How well do first-principles methods describe TlCu2Te2 (I4/mmm)?

Formation energy: calculated: PBEsol -0.123 eV/atom; HSEsol -0.217 eV/atom; r²SCAN+rVV10 -0.184 eV/atom; r2SCAN -0.197 eV/atom; MACE-MPA-0 (machine-learned potential) -0.181 eV/atom | expt.: -94.3 kJ/mol, or -0.195 eV/atom (formation enthalpy, 298 K, EMF); -92.1 kJ/mol, or -0.191 eV per atom (formation enthalpy, at 298 K, by electromotive force measurements); -94.31 kJ/mol, or -0.1955 eV/atom (formation enthalpy, 298 K, EMF of concentration cells)
Lattice constant c: calculated: r2SCAN 15.49 Å; PBEsol 15.33 Å; PBE 15.65 Å | expt.: 15.21 Å (single crystal, single-crystal X-ray diffraction)